Calculated properties

crystal	symmetry	case	measured	method	remark	highest phonon wavenumber at q = 0 (without LO–TO splitting) [cm-1]
Cs2KSnOF5	I4mm, tetragonal	-	-	DFT-PBEsol	without LO-TO splitting	706
ordered TaW0.5Mo0.5Co4	P3m1, trigonal	-	-	DFT-PBEsol	without LO-TO splitting	402
ordered Ge0.5Si0.5O2	Cmmm, orthorhombic	-	-	DFT-PBEsol	without LO-TO splitting	871
Cr3Cu	Cmmm, orthorhombic	-	-	DFT-PBEsol	without LO-TO splitting	337
RuGe2	P4/mmm, tetragonal	-	-	DFT-PBEsol	without LO-TO splitting	313
antimony(III) telluride (Sb2Te3)	Fdd2, orthorhombic	-	Sb2Te3 (rhombohedral, R-3m): highest zone-centre phonon 165 cm⁻¹ (Raman spectroscopy)	PET-OMat-S (machine-learned potential)	doubtful: it relaxed to a cell whose proportions differ from the given one's by over 8%; without LO-TO splitting	157
ZnTiN2	P3m1	-	-	DFT-PBEsol	without LO-TO splitting	699
scandia (Sc2O3)	C2/m, monoclinic	-	Sc2O3 (Ia-3): highest zone-centre phonon 669 cm⁻¹ (powder, Raman)	DFT-PBEsol	without LO-TO splitting	665
C26H16	P-1	at 1 GPa	-	rVV10	doubtful: the cell isn't fully relaxed; without LO-TO splitting	3120
CBrN	P4/nmm, tetragonal	at p = 1 GPa	CBrN (Pmmn) at ambient pressure: highest zone-centre phonon 2190 cm⁻¹ (polycrystal, 78 K, Raman)	HSE06+D3	without LO-TO splitting	2333
KNa2AgO2	I4/mmm, tetragonal	-	-	MACE-MPA-0 (machine-learned potential)	without LO-TO splitting	498
PbIn2O4	Fd-3m	-	-	MACE-MPA-0 (machine-learned potential)	without LO-TO splitting	525
Sn2ZnSb2	P3m1	-	-	DFT-PBEsol	without LO-TO splitting	130
SrY4Ag5	P4/mmm, tetragonal	-	-	DFT-r2SCAN	without LO-TO splitting	152
La3Pd4Ag4	Immm, orthorhombic	-	-	SevenNet-0 (machine-learned potential)	without LO-TO splitting	177
Sc6SnTe4S	C2/m, monoclinic	-	-	PET-MAD-S 1.6 (machine-learned potential)	without LO-TO splitting	292
carbon dioxide (CO2)	P4_2/mnm, tetragonal	-	CO2 (alpha-CO2 (cubic), Pa-3): highest zone-centre phonon 2344 cm⁻¹ (film, 65 K, infrared transmission spectroscopy)	PBEsol+D3(BJ)-ATM	without LO-TO splitting	2343
vacancy-ordered double perovskite cesium tellurium chloride	-	-	highest zone-centre phonon 289 cm⁻¹ (single crystal, Raman)	DFT-PBEsol	without LO-TO splitting	278
Ta2PtNiCu2Al2	P-4m2, tetragonal	-	-	DFT-PBEsol	without LO-TO splitting	310
GdCoC2	Cc, monoclinic	-	-	DFT-r2SCAN	without LO-TO splitting	1315
LaCuGa	P6_3/mmc, hexagonal	-	-	PET-OMAD-S (machine-learned potential)	without LO-TO splitting	172
SnGe2Pb2	Imm2, orthorhombic	-	-	SevenNet-0 (machine-learned potential)	doubtful: it relaxed to a cell whose proportions differ from the given one's by over 8%; without LO-TO splitting	195
Ta3Ru2CN4	P3m1, trigonal	-	-	DFT-PBEsol	without LO-TO splitting	647
FeNi8Ag2	C2/m, monoclinic	-	-	EAM (force field)	without LO-TO splitting	270
ZnAs2Te	R3m, rhombohedral	-	-	rev-vdW-DF2	without LO-TO splitting	248
rhenium trioxide (ReO3)	P6/mmm, hexagonal	at the lattice parameters of WO3	-	DFT-r2SCAN	without LO-TO splitting	841
Pd2InTe	P-6m2	-	-	DFT-PBEsol	without LO-TO splitting	199
Lu3GeS2	C2/c, monoclinic	-	-	MACE-MPA-0 (machine-learned potential)	without LO-TO splitting	260
NaCl-type neptunium monosulfide	-	biaxially strained by +2.4% in the (001) plane	-	SevenNet-0 (machine-learned potential)	without LO-TO splitting	219
V6NiBi2	P-62m, hexagonal	-	-	PET-OMat-S (machine-learned potential)	without LO-TO splitting	295
Sr2AsCl	R-3m, rhombohedral	-	-	BEEF-vdW	without LO-TO splitting	163
Hf6ScGaN	F-43m, cubic	-	-	PET-OMat-S (machine-learned potential)	without LO-TO splitting	495